According to HSE06@PBE, the (112̄0) facet of calcium nitride bromide (R3̄m) (5.5-Å-thick slab) has an ionization potential of 3.54 eV.

At the PET-OMAD-S (machine-learned potential) level, rubidium tin iodide (Pm3̄m) shows an atomic volume of 45.6 Å³ per atom. Measurements on RbSnI3 (Pnma) find a volume of 41.84 Å³/atom (diffraction).

At the r2SCAN meta-GGA level, a neutral Cu interstitial in MgCd4ZnS6 (P3m1) (36-atom cell, from the pure elements) shows a formation energy E_f of 2.38 eV.

At the GGA-PBEsol level, a 2D sheet of ZrTi₃Te₄P₂ (remark: doubtful: the result may have an error that comes from the set-up or the analysis) shows a work function of 5.04 eV.

At the GGA-PBEsol level, InGa₂As₂Sb (P3m1) shows an atomic volume of 26.6 Å³ per atom.

According to PET-MAD-S 1.6 (machine-learned potential), the (100) facet of Ru₂Cu₃Al₅ (C2/m) (12.1-Å-thick slab) has a γ_surf of 2.30 J m-2.

According to PBE+D3, a neutral Li-on-Ag antisite in Li2AgIn2 (R3m) (35-atom cell, from the pure elements) (remark: doubtful: it includes the strain energy of another functional's geometry) has a formation energy E_f of -0.42 eV.

At the GGA-PBEsol level, V_C⁰ (next to 4 Si) in GeSi₂C₂Sn (P3m1) (24-atom supercell, referenced to the pure elements) shows a formation energy E_f of -0.72 eV.

According to PET-OMat-S (machine-learned potential), ScVSi₄ (F222) (remark: without LO-TO splitting) has an ω_max(Γ) of 444 cm-1.

According to GGA-PBE, the (112̄0) facet of CuPt-ordered Ga₀.₅Al₀.₅As (16.1-Å-thick slab) has an ionization potential of 5.10 eV.

According to DFT-LDA, chalcopyrite magnesium silicon phosphide (I4̄2d) has a C44 of 53.66 GPa, a polycrystalline Poisson's ratio ν (Hill average) of 0.302, a longitudinal wave velocity of the polycrystalline aggregate of 7.345 km/s, a v_t (polycrystal) of 3.913 km/s and a θ_D^el of 476.4 K.

According to r2SCAN meta-GGA, B27-titanium monoboride has a near-Fermi-level density of states (DOS, window half-width ≈ 0.4 eV) of 0.488 states/eV per atom.

At the PBE+D3 level, InAl2P2As (P3m1) shows a theoretical largest gap near E_F of 0.799 eV and a theoretical energy gap between occupied and unoccupied states of 0.799 eV.

At the GGA-PBEsol level, HfRe₂ (P6₃/mmc) shows a near-Fermi-level density of states (DOS, window half-width ≈ 0.4 eV) of 0.848 states/eV per atom.

At the PBEsol+D3(BJ) level, a 2D sheet of brucite-type H₂CdO₂ (1L) (remark: doubtful) shows a hole effective mass m_h* harmonically averaged over directions of 1.246 m_e.

According to GGA-PBEsol, the (110) surface of Fe2PtPd (Pmmm) (8.7 Å film) has a net magnetization of 1.69 μB/atom.

According to r2SCAN meta-GGA, A15 V₃Sn (Pm3̄n) (remark: doubtful: it includes the strain energy of another functional's geometry) has a ΔH_f of -0.12 eV/atom. Measurements on it find a formation enthalpy of -66.9 kJ/mol (cubic, 298 K).

According to PW91, the (101̄0) facet of 4H-silicon carbide (5.4-Å-thick slab passivated with hydrogen) has an ionization potential of 5.16 eV.

At the GGA-PBE level, Ta_W in WReO₆ (P4/mmm) (1 in every 4 substituted) (remark: doubtful) shows an energy of substitution of -1.52 eV.

According to vdW-DF-cx, a 2D sheet of GeBi₂Te₄ (R3̄m) (1L) has an energy of cleavage of 0.38 J m-2.

At the optB88-vdW level, Nb_Ta in TaWS₄ (P6̄m2) (1 in every 4 substituted) (remark: doubtful: it includes the strain energy of another functional's geometry) shows an energy of substitution of 0.08 eV.

According to GGA-PBEsol, Sn₅GeC₆ (P31m) has a crystal density of 6.734 g/cm³, a mean NN distance of 2.091 Å, an a-axis lattice constant of 6.058 Å, a lattice parameter c of 5.727 Å, an average bond length from Sn to its 4 closest atoms of 2.176 Å and an average bond length from Ge to its 4 closest atoms of 1.998 Å.

According to rev-vdW-DF2, a 2D sheet of boron nitride (P6̄m2) (2L) has an energy of cleavage of 0.38 J m-2.

According to DFT-LDA, V_O⁰ (next to 3 Mg and 1 Zn) in ordered Mg₀.₅Zn₀.₅O (C2/m) (supercell of 32 atoms) has a theoretical largest gap near E_F of 1.698 eV and a theoretical energy gap between occupied and unoccupied states of 1.698 eV. In the lab, Mg0.5Zn0.5O (alloy) shows a band gap of 4.5 eV (film).